First-principles data

1. Si6Sn5Ge (#157): GFN1-xTB (tight binding) isotropic aggregate VP 4.878 km/s, transverse sound velocity vt of the polycrystalline aggregate 2.361 km/s, elastic Debye temperature θD 265.6 K
2. CuI (P3m1), sheet, 1 layer: r²SCAN+D3(BJ) average nearest-neighbor distance 2.581 Å, distance between the outermost atomic planes 3.816 Å, a-axis length 4.104 Å
3. SnSi4C5 (#119), neutral Si-on-C antisite defect (site 3 of 3), 50-atom cell: PBE calculated max. energy gap near EF 0.579 eV, calculated energy gap between occupied and unoccupied states 0.579 eV
4. HfTiO4 (C2), (100) surface, 4.8 Å film: PBE (remark: doubtful: it includes the strain energy of another functional's geometry) surface energy per unit area 0.73 J/m2
5. AgAl3 (P2/c), (010) surface, 11.5 Å film: PBE WF 4.20 eV
6. FePtNi2 (#47): vdW-DF-cx magnetic moment 1.07 μB/atom
7. SiGeC2, 2D sheet: PET-MAD-S 1.6 (machine-learned potential) (remark: doubtful: the cell and its end members may not have kept one structure) alloy formation energy referenced to the corresponding SiC and GeC sheets 3.182 meV atom⁻¹
8. Li2SnN2 (P-3m1), (11-20) surface, 4.9 Å film: r2SCAN CBM depth below vacuum 3.65 eV
9. Y2ZnCu (#225): MS2 formation energy per atom -0.28 eV/atom
10. TaAs2 (#12): PBE formation energy per atom -0.47 eV/atom
11. α-GeSe (Pnma), sheet, 2 layers: rev-vdW-DF2 CBM depth below vacuum 3.70 eV; vs expt.: GeSe (Pnma): electron affinity = 4.27 eV (ionisation energy less the band gap)
12. demicheleite-(I) (BiSI) (Pnma), Se substituting for I, 1 in 8: r²SCAN+D3(BJ) total spin magnetic moment of the cell 0.999 μB, largest local magnetic moment (spin contribution) 0.485 μB
13. K2BiSbF12 (Cmmm): SCAN (remark: doubtful: it includes the strain energy of another functional's geometry) formation energy per atom -2.53 eV/atom
14. SnGeSi2O8 (#47), Bi replacing Sn, 1 in 4: PBE (remark: doubtful: the moment doesn't fit the electron count, so bands are partly filled on this k-mesh) total spin magnetic moment of the cell 0.781 μB, largest local magnetic moment (spin contribution) 0.166 μB
15. AuCu3Sn4 (#12), (010) facet, 8.4 Å film: PBEsol average nearest-neighbor distance 2.584 Å, film thickness t from the outermost nuclear positions 6.307 Å, shortest interatomic distance 2.502 Å
16. NiCu5 (#12): PBEsol a-axis length 4.348 Å, length of lattice vector b 7.546 Å, c lattice constant 4.343 Å, D_calc 9.283 g/cm^3, average nearest-neighbor distance 2.503 Å, interaxial angle β in the conventional cell 109.1 degrees
17. InGaO3 (#161), neutral Ga vacancy defect, 40-atom cell: r2SCAN total spin magnetic moment of the cell 3 μB, largest local magnetic moment (spin contribution) 0.522 μB
18. tetragonal SiS2 (I-42d), (110) surface, 10.0 Å film: HSE06@PBE CBM depth below vacuum 3.94 eV
19. TaVC2 (#123), (110) facet, 10.9 Å film: PBEsol (remark: doubtful: it includes the strain energy of another functional's geometry) surface energy per unit area 1.79 J/m2
20. YScIn2Al2N6 (#5): PBE calculated band gap 1.53 eV
21. Pd2SeO (#69): PBEsol cell volume per atom 16.3 Å^3/atom
22. MgMn6Ga3As3 (P-6m2): LDA density of states within about 0.4 eV of the Fermi energy 0.714 states/eV per atom, spin polarisation in the vicinity of the Fermi level 6.89 %, largest local magnetic moment (spin contribution) 1.951 μB
23. Pb2STe (#166), P replacing Te, 1 in 7: SevenNet-0 (machine-learned potential) substitution energy 1.27 eV
24. TiIrSi2 (#11), (001) facet, 12.0 Å film: PBE (remark: doubtful: it includes the strain energy of another functional's geometry) surface energy per unit area 1.78 J/m2